At the PBE+D3(BJ) level, NbSnTiS6 (space group P3m1, trigonal) (-1% uniaxial strain along [11-20]) shows a volume of 20 A^3/atom.
According to PBE+D3(BJ), MoReS2Se2 (space group P3m1, trigonal) has a volume of 18 A^3/atom.
According to GGA-PBEsol, Sn5Li13 (space group P-3m1, trigonal) (at 3 GPa) has a volume of 16 A^3/atom. Experimentally, Sn5Li13 (P-3m1) at ambient pressure has a volume of 18.20 Å³/atom (diffraction).
At the GGA-PBEsol level, TaHfCN (space group P3m1, trigonal) (P3m1 order with 62% unlike pairs) shows a volume of 12 A^3/atom.
According to DFT-LDA, tetragonal Nb4N3 (-0.8% biaxial strain in the (001) plane) has a volume of 11 A^3/atom.
At the rev-vdW-DF2 level, h-BN (space group P63/mmc) shows a volume of 9 A^3/atom. Experimentally, it has a volume of 9.04 Å³/atom (diffraction).
According to r²SCAN, bcc Ta (+0.8% uniaxial strain along [110]) has a volume of 18 A^3/atom. Experiment gives unstrained Ta (Im-3m) a volume of 18.06 Å³/atom (diffraction).
According to GGA-PBEsol, Ca6MgTl (space group R-3m) has a volume of 33 A^3/atom.
At the r²SCAN level, AlInB2N4 (space group Pm, monoclinic) shows a volume of 10 A^3/atom.
According to PET-OMAD-S (machine-learned potential), La3BePS4 (space group P-43m, cubic) (+3.6% biaxial strain in the (111) plane) has a volume of 26 A^3/atom.
According to PW91, Rh3Cr (space group Pm-3m, cubic) has a volume of 14 A^3/atom.
At the GGA-PBE level, In3AlN4 (space group Cmmm) shows a volume of 12 A^3/atom.